First-principles data

According to HSE, the (10-10) surface of HfPo (P63/mmc) (9.6 Å film) (remark: doubtful: it includes the strain energy of another functional's geometry) has a surface formation energy of 0.5 J m⁻².
According to PET-OMat-S (machine-learned potential), monoclinic NbW2Mo8 (C2/m) has a ΔHf of 0.0 eV atom⁻¹.
According to HSE, a neutral P monovacancy (3-fold site) in monoclinic SrP4 (P21/c) (30-atom cell) has a calculated largest gap near EF of 1.034 eV, a calculated HOMO-LUMO gap of 1.034 eV, a net spin magnetisation per cell of 1 μ_B and a maximum local spin moment of 0.236 μ_B.
According to r²SCAN, hexagonal CaY2Cu6(10-10) (P6/mmm) (6.3 Å film) has a surface formation energy of 1.4 J m⁻².
According to HSE06+D3(BJ), Sb substituting for Mo in WMoS2Te2 (P21/m) (1 in 4) has a density of states within about 0.4 eV of the Fermi energy of 0.192 states/eV per atom.
Experiment gives undoped SrHfO3 (cubic perovskite, Pm-3m) a band gap of 6.1 eV. At the WC level, Y substituting for Hf in tetragonal SrHfO3 (I4/mcm) (1 in 6) (remark: doubtful: the cell's symmetry or starting geometry may have kept it from a lower structure) shows a calculated largest gap near EF of 3.967 eV and a calculated HOMO-LUMO gap of 0.000 eV.
At the PET-OMAD-S+D3(BJ) (machine-learned potential) level, monoclinic Hf3PtSe8 (C2/m) (remark: without LO-TO splitting) shows a highest optical phonon frequency at Γ of 238 cm^-1.
According to HSE, neutral H at an interstitial site in trigonal Ba2Rh (P-3m1) (36-atom cell) has a density of states within about 0.4 eV of the Fermi energy of 0.529 states/eV per atom.
According to GGA-PBEsol, orthorhombic CaZnIn4(110) (Cmcm) (4.3 Å film) has a work function φ of 4.0 eV.
At the r²SCAN level, a neutral K interstitial in K2SrSnBr6 (R3) (30-atom cell) shows a net spin magnetisation per cell of 1 μ_B and a maximum local spin moment of 0.398 μ_B.
At the HSE level, trigonal SrRh2O6 (P-31m) shows a density of states within about 0.4 eV of the Fermi energy of 0.262 states/eV per atom, a spin polarisation in the vicinity of the Fermi level of -99.99 % and a maximum local spin moment of 0.886 μ_B.
According to r2SCAN+D3(BJ), a Si substitutional on Ga in rhombohedral TlGaF6 (R-3) (1 in 4) (remark: doubtful) has a net spin magnetisation per cell of 0.407 μ_B and a maximum local spin moment of 0.033 μ_B.
According to GGA-PBEsol, perovskite CaFeO3(100) (Pnma) (5.3 Å film) has a surface formation energy of 1.0 J m⁻².
According to GGA-PBEsol, tetragonal Ti3VFe4 (P4/mmm) has a magnetic moment per atom of 0.1 μB/atom.
At the PET-OMAD-S (machine-learned potential) level, TiNbRu2 (P4/mmm) shows a bulk modulus B of 224 GPa.
At the DFT-LDA level, a neutral Rh vacancy in BaCaRh2Ge2 (P4mm) (24-atom cell, from the pure elements) (remark: doubtful: it includes the strain energy of another functional's geometry) shows a defect formation energy of 2.0 eV.
At the HLE17 level, a Na substitutional on Ba (site 1 of 3) in hexagonal perovskite Ba5Ta4O15 (1 in 5) (remark: doubtful) shows a net spin magnetisation per cell of 0.996 μ_B.
According to GGA-PBEsol, a Be substitutional on Si in tetragonal Hf3Si2 (P4/mbm) (1 in 12) has a substitutional energy of 1.7 eV.
In experiments on VIr (P4/mmm), the volume is 14.00 Å³/atom (diffraction). At the r²SCAN level, L10 VIr shows a cell volume per atom of 14 Å3/atom.
At the PBEsol+DMFT level, orthorhombic ScTa2Ru(010) (Immm) (4.5 Å film) shows a largest lasting magnetic moment of any d shell in the paramagnetic regime of 0.000 μ_B, a largest instantaneous d-shell magnetic moment of 1.485 μ_B and a quasiparticle mass renormalisation of 1.014.
At the PET-OMat-S (machine-learned potential) level, orthorhombic MgSc5Ni6 (Immm) shows a cell volume per atom of 16 Å3/atom.
According to PET-OMat-S (machine-learned potential), tetragonal Pt5Ni4(110) (I4/mmm) (5.7 Å film) has a surface formation energy of 2.0 J m⁻².
At the GGA-PBEsol level, a Cr substitutional on Mn in triclinic MnPdO4 (P-1) (1 in 6) shows a net spin magnetisation per cell of 1.08 μ_B and a maximum local spin moment of 2.263 μ_B.
At the PET-OMAD-S (machine-learned potential) level, BaSr5Sn2Te8 (Amm2) shows a Hill-averaged shear modulus GH of 18.83 GPa, a Young's modulus (Voigt–Reuss–Hill average) of 47.45 GPa, a highest Γ-point phonon frequency of the simulation cell of 144.8 cm^-1, a formation energy referenced to the Pmm2 phases of Ba3SnTe4 and Sr3SnTe4 of 6.717 meV atom⁻¹, a Poisson's ratio from the Hill-averaged bulk and shear moduli of 0.260 and a longitudinal sound speed in the polycrystalline material of 3.310 km/s.